First-principles data

crystal & space group & case & functional & remark & computed smallest direct gap [eV] & observed \\
\hline
In$_{2}$Ga$_{2}$P$_{3}$As & R3m & - & HSE06 & - & 1.062 & - \\
indium monosulfide & - & ultrathin sheet & HSE06@PBE & - & 2.496 & - \\
ordered GaSe$_{0.5}$S$_{0.5}$ & R3m & - & HSE06@PBE & - & 1.876 & - \\
aluminum arsenate & I$\bar{4}$ & - & PBE & - & 4.247 & - \\
ordered Sn$_{0.25}$Ge$_{0.75}$Se & Pm & (001) in-plane biaxial strain of +3% & LDA & - & 0.813 & - \\
SnSi5C6 & R3 & - & PBEsol0 & - & 4.201 & - \\
GaAsP$_{2}$Te$_{6}$ & P2$_{1}$ & - & HSE06@PBE & doubtful: the step to a band edge, which was taken from another method's bands, may not hold here & 0.637 & - \\
ordered Cd$_{0.5}$Hg$_{0.5}$Br$_{2}$ & P$\bar{4}$m2 & - & LDA (VWN) & - & 1.455 & - \\
lead tin titanium oxide Pb$_{2}$SnTiO$_{6}$ & P4/mmm & - & PBEsol0 & - & 3.718 & - \\
ordered Sn$_{0.5}$Ge$_{0.5}$Se & Pmn2$_{1}$ & - & PBE & - & 0.834 & - \\
lithium aluminum oxide & P4$_{1}$2$_{1}$2 & - & PBE & - & 4.790 & - \\
lead hafnium titanium oxide Pb$_{2}$HfTiO$_{6}$ & Pmm2 & - & PBE & - & 2.389 & - \\
Ba2PSbO6 & Fm-3m & - & revPBE+D3(BJ) & - & 2.904 & - \\
hexagonal lanthana & - & - & GW (G0W0 from PBE) & - & 5.281 & La2O3 (C-form, Ia-3): optical gap 5.6 eV (film, onset of strong absorption, UV absorption edge) \\
ZrHfSi$_{2}$O$_{8}$ & Imm2 & - & LDA & - & 2.928 & - \\
hafnia & P4$_{2}$/nmc & - & GW (G0W0 from LDA) & - & 6.665 & HfO2 (monoclinic, P21/c): smallest direct gap 5.61 eV (powder, 300 K, diffuse reflectance) \\
lead cadmium fluoride PbCd$_{2}$F$_{6}$ & I4/mmm & biaxially strained by +3% in the (001) plane, cell otherwise fixed & HSE06@PBE & - & 4.686 & - \\
rock-salt LiCl & Fm-3m & +2% biaxial strain in the (001) plane & LDA & - & 6.022 & unstrained LiCl (rock-salt, Fm-3m): band gap 9.5 eV (approximate) \\
silicon diselenide & Ibam & -3.6% [001] uniaxial strain & HSE03 & - & 2.454 & - \\
GeSiN$_{2}$O & Cm & -1.2% [001] uniaxial strain & HSE06@PBE & - & 5.192 & - \\
strontium chloride & Pnnm & in the CaCl$_{2}$ lattice & HSE06@PBE & - & 7.037 & unstrained SrCl2 (Fm-3m): band gap 7.5 eV \\
strontium calcium fluoride SrCa$_{2}$F$_{6}$ & I4/mmm & biaxially strained by +2% in the (001) plane, cell otherwise fixed & PBE & - & 6.827 & - \\
In2S3 & R-3c & - & PBEsol+D3(BJ) & - & 0.364 & In2S3 (β, tetragonal, spinel type, I41/amd): smallest direct gap 2.03 eV \\
cesium lead oxide Cs$_{2}$PbO$_{3}$ & Cmcm & biaxially strained by +3% in the (001) plane, cell otherwise fixed & HSE06@PBE & - & 2.771 & - \\
InGa$_{4}$P$_{4}$Sb & R3m & +1% [0001] uniaxial strain & HSE06 & - & 0.380 & - \\
SiCO$_{4}$ & P2 & (001) in-plane biaxial strain of +4.5% & PBEsol & - & 5.907 & - \\
tetragonal zircon BVO & I4$_{1}$/amd & (001) in-plane biaxial strain of -2.4% & PBE & - & 2.352 & - \\
In8 S1 Se6 Te1 & R3m & -1% biaxial strain in the (0001) plane & HSE06@PBE & - & 1.109 & - \\
rubidium scandium titanium oxide RbScTi$_{2}$O$_{6}$ & I$\bar{4}$2m & - & PBEsol & - & 1.948 & - \\
Zn$_{4}$S$_{3}$O & Cm & (010) in-plane biaxial strain of -1.2% & PBE+D3(BJ) & - & 0.828 & - \\
rutile titanium dioxide & - & - & PBE0 & - & 4.018 & smallest direct gap 3.2 eV (rutile) \\
α-sodium aluminate & - & +1% strain along the [1$\bar{1}$00] axis, no transverse cell relaxation & revPBE & - & 4.823 & - \\